Computed values

In experiments on GeSe2 (phase not stated), the refractive index is 2.83 (at 589 nm, middle principal value). Within GW (G0W0@r²SCAN), GeSe$_2$ (I-42d, no. 122) is found to have a threshold energy for strong absorption (10 per micrometer) of 3.356 eV, a spectral reflectance at 589 nm of 21.37 %, a refractive index at a wavelength of 589 nm of 2.720, a k at 589 nm of 0.000, a refractive index at a wavelength of 193 nm of 2.130 and a k at 193 nm of 2.092. body-centered cubic Au was studied in DFT-LDA, where its DOS within ~0.4 eV of E$_F$ equals 0.272 states/eV per atom. Within HSE06+D3(BJ), a two-dimensional crystal of Ti$_2$PSe$_2$ is found to have a calculated bandgap energy of 0.00 eV. Within r2SCAN meta-GGA, orthorhombic ordered ZnTe0.25S0.25Se0.5 (No. 17) (superlattice with 2/2 periodicity) is found to have an enthalpy of formation of -0.78 eV per atom. As measured, TaV2 (Fd-3m) has a shear modulus of 47.8 GPa (10 K, resonant ultrasound spectroscopy). As measured, TaV2 (alloy, Im-3m) has a Young's modulus of 143.8 GPa (295 K, resonant ultrasound spectroscopy). TaV$_2$ Laves phase (Fd-3m, no. 227) was studied in HSE06 hybrid DFT, where its DOS within ~0.4 eV of E$_F$ equals 1.151 states/eV per atom, its G$_H$ equals 10.51 GPa, its aggregate Young's modulus Y (VRH) equals 31.03 GPa, its single-crystal elastic constant C11 equals 260.9 GPa, its single-crystal elastic constant C12 equals 199.5 GPa and its single-crystal elastic constant C44 equals 4.10 GPa. Within mBEEF, BaPbTi$_2$O$_6$ (P4mm, no. 99) (1 + 1 superlattice) (remark: doubtful: it relaxed to a cell whose proportions differ from the given one's by over 8%) is found to have an optical transition energy (median) of 6.759 eV. Within r2SCAN meta-GGA, WC$_2$ (R-3m, no. 166) is found to have a cell volume per atom of 8.5 Å^3/atom. Within HSE06 hybrid DFT, delafossite CuAlO2 (R-3m) is found to have an electron band mass of 0.68 m₀. B$_4$SbAsP$_2$ (Pm, no. 6) (1 + 1 superlattice) was studied in r2SCAN meta-GGA, where its orientationally averaged effective hole mass (harmonic average) equals 0.317 m₀. Within r2SCAN meta-GGA, Sr$_2$AgPdAu$_8$ (P-6m2, no. 187) (2 + 2 superlattice) is found to have a cell volume per atom of 21.0 Å^3/atom. Ru$_2$Co$_2$Cu$_2$AlGa (P4mm, no. 99) (1 + 1 superlattice) was studied in vdW-DF-cx, where its DOS within ~0.4 eV of E$_F$ equals 1.169 states/eV per atom, its spin polarisation near the Fermi level equals -27.47 % and its highest spin moment of any atom equals 0.908 Bohr magnetons. Na$_2$SiO$_3$ (Cmc2$_1$, no. 36) was studied in r²SCAN+rVV10 (remark: doubtful), where its orientationally averaged effective hole mass (harmonic average) equals 3.229 m₀. Within DFT (PBEsol), SrMg$_2$Cu (Cmcm, no. 63) is found to have a DOS within ~0.4 eV of E$_F$ of 0.545 states/eV per atom. MnVFeSi (F-43m, no. 216) (1 + 1 superlattice) was studied in RPA@PBEsol (remark: not the ground state; doubtful: it includes the strain energy of another functional's geometry), where its enthalpy of formation equals -0.23 eV per atom. Within r2SCAN meta-GGA, Rb$_2$HfF$_4$Br$_2$ (C2/m, no. 12) is found to have an average distance from Rb to its 4 nearest neighbors of 2.898 Å. Within PET-OMAD-S (machine-learned potential), Ir$_4$In$_3$Pb$_3$ (P2/m, no. 10) (1 + 1 superlattice) is found to have a G$_H$ of 38.00 GPa, an aggregate Young's modulus Y (VRH) of 103.6 GPa, a ν$_{VRH}$ of 0.363, a longitudinal sound velocity v$_l$ (polycrystalline) of 3.539 km s⁻¹, an isotropic aggregate V$_S$ of 1.640 km s⁻¹ and an elastic Debye temperature θ$_D$ of 201.3 K. delafossite AgAlO$_2$ (R-3m, no. 166) was studied in r²SCAN+D3(BJ), where its electron band mass equals 0.52 m₀. Within DFT-LDA, a two-dimensional crystal of CdBr$_2$ (two layers, parallel, Br over a deeper Br) is found to have a binding energy per unit area between the two layers of 0.120 J m⁻². Within DFT (PBEsol), Ti3Sn (Cmcm) is found to have a DOS within ~0.4 eV of E$_F$ of 1.139 states/eV per atom. Within DFT-LDA, NbMoSe$_4$ (R3m, no. 160) (1 + 1 superlattice) is found to have a DOS within ~0.4 eV of E$_F$ of 0.410 states/eV per atom. Al$_2$SeSCl$_2$ (Pm, no. 6) was studied in evGW0@r²SCAN, where its optical transition energy (median) equals 9.972 eV. Within TASK, ReWTe$_4$ (P-6m2, no. 187) (1 + 1 superlattice) is found to have a total magnetic moment per atom of 0.16 μB per atom. CuRuAl2 (P4/mmm) (2 + 2 superlattice) was studied in PET-OMat-S (machine-learned potential), where its enthalpy of formation equals -0.48 eV per atom. Within DFT (PBEsol), MoAu3 (I4/mmm) is found to have a DOS within ~0.4 eV of E$_F$ of 0.844 states/eV per atom, a spin polarisation near the Fermi level of 21.13 % and a highest spin moment of any atom of 0.761 Bohr magnetons.